Simulation summary

Task: estimate the LDA result for Ni3GeSi2 in Pm (+1% uniaxial strain along [001]).
Answer: N(E) within ~0.4 eV of E_F 0.297 states/eV per atom

Task: estimate the SevenNet-0 (machine-learned potential) result for LaLuCu2O4 in C2/m, monoclinic.
Answer: bulk modulus K 103 GPa

Task: estimate the PBE result for RuCoNi2Si8 in Cm.
Answer: a 12.89 Å, unit-cell parameter b 3.833 Å, lattice parameter c 6.719 Å, crystal density 5.100 g/cm³, average nearest-neighbor distance 2.337 Å and β (conventional cell) 99.87 degrees

Task: estimate the PBE result for Fe3GaO6 in R3, rhombohedral (+1% equibiaxial strain in (0001), other strain components zero).
Answer: average nearest-neighbor distance 1.950 Å, minimum first-shell coordination distance d_min of Fe 1.939 Å and d_max from Fe to its first coordination shell 2.184 Å

Q: What does PBEsol give for Ba3ZrTi2O9 in Amm2, orthorhombic (-1% (001) biaxial strain)?
A: The conduction-band effective mass is 0.61 m0.

Q: What does r2SCAN give for zinc-blende ZnO (remark: doubtful: it includes the strain energy of another functional's geometry)?
A: The energy relative to wurtzite is 9.69 meV atom⁻¹.

Task: estimate the GFN1-xTB (tight binding) result for BN in Fmm2, orthorhombic (-1.2% (010) biaxial strain).
Answer: calculated smallest direct gap 3.948 eV
Measurements on BN (hexagonal (h-BN), P63/mmc) find a smallest direct gap of 6.4 eV (film, 300 K, photocurrent spectroscopy).

Q: What does SevenNet-0 (machine-learned potential) give for WS3 in P6/mmm, hexagonal?
A: The average volume per atom is 27.2 Å^3/atom.

Task: estimate the PBE result for a sheet of SnSe (ε_biax = -0.75% in plane).
Answer: average nearest-neighbor distance 2.726 Å, separation of the outermost nuclei along the surface normal 2.730 Å, minimum first-shell coordination distance d_min of Se 2.726 Å and d_max from Se to its first coordination shell 3.029 Å

Task: estimate the LDA result for ZnSc2O4 in Fd-3m.
Answer: bulk modulus K 176 GPa

Q: What does MACE-MPA-0 (machine-learned potential) give for Fe2PtMn9 in P4/mmm, tetragonal?
A: The c44 is 130.8 GPa, the isotropic Poisson ratio (VRH) is 0.229, the longitudinal wave speed c_L in a polycrystal is 5.013 km/s, the speed of sound (shear waves, polycrystal) is 2.973 km/s and the Debye temperature (elastic) is 430.8 K.

Task: estimate the PBEsol result for cubic NaNbO3.
Answer: a 3.936 Å, crystal density 4.462 g/cm³, average nearest-neighbor distance 2.131 Å and shortest interatomic distance involving Nb 1.968 Å
In the lab, it shows a = 3.91 Å (cubic, powder, HR-TEM). In the lab, NaNbO3 (orthorhombic, Pbcm) shows a density of 4.55 g/cm³.